DFT-HSE06 predicts that La3Te4 (space group I-43d) has a formation energy per atom of -1.83 eV per atom. vdW-DF2 gives CsPbI2Br (space group Pnma) a formation energy per atom of -1.22 eV per atom. RPBE gives BaHgS2 (space group Pmc21) a formation energy per atom of -1.08 eV per atom. revPBE predicts that Cs3As (cesium arsenide) (space group P63cm) has a formation energy per atom of -0.20 eV per atom. r2SCAN0 predicts that half-Heusler HfNiSn (space group F-43m) has a formation energy per atom of -0.72 eV per atom. revPBE+D3 gives YbB6 (space group Pm-3m) a formation energy per atom of -0.43 eV per atom. B3LYP gives Sc5Ga3 (space group P63/mcm) a formation energy per atom of -0.58 eV per atom. Experiment gives it a formation enthalpy of -475.2 kJ/mol (powder, 298 K, direct synthesis calorimetry). HSEsol gives BaLa2In2S7 (space group Pbam) a formation energy per atom of -1.77 eV per atom. OFR2 gives hexagonal chromium monohydride a formation energy per atom of 0.01 eV per atom. As measured, CrH (P63/mmc) has a formation enthalpy of -6 kJ/mol, or -0.031 eV/atom (298 to 423 K). DFT-r2SCAN predicts that Rh2S3 (rhodium(III) sulfide) (space group Pbcn) has a formation energy per atom of -0.63 eV per atom. Measurements on it find a formation enthalpy of -262.47 kJ/mol (298 K). r2SCANh predicts that tetragonal potassium bifluoride has a formation energy per atom of -2.45 eV per atom. Experimentally, it has a formation enthalpy of -928.4 kJ/mol (298 K). rVV10 predicts that SrSn2Se4 (space group Fdd2) has a formation energy per atom of -0.83 eV per atom. BEEF-vdW predicts that LuNi2B2C (space group I4/mmm) has a formation energy per atom of -0.46 eV per atom. DFT-r2SCAN gives zircon (ZrSiO4) a formation energy per atom of -3.42 eV per atom. When it is measured, the formation enthalpy is -2033.4 kJ/mol (zircon). LAK predicts that Mn2Mo3O8 (space group P63mc) has a formation energy per atom of -2.18 eV per atom. PET-OMATPES (a learned potential that was trained on r2SCAN), at its own relaxed structure and not DFT's gives C40 vanadium disilicide a formation energy per atom of -0.46 eV per atom. When it is measured, the formation enthalpy is -125.6 kJ/mol (hexagonal).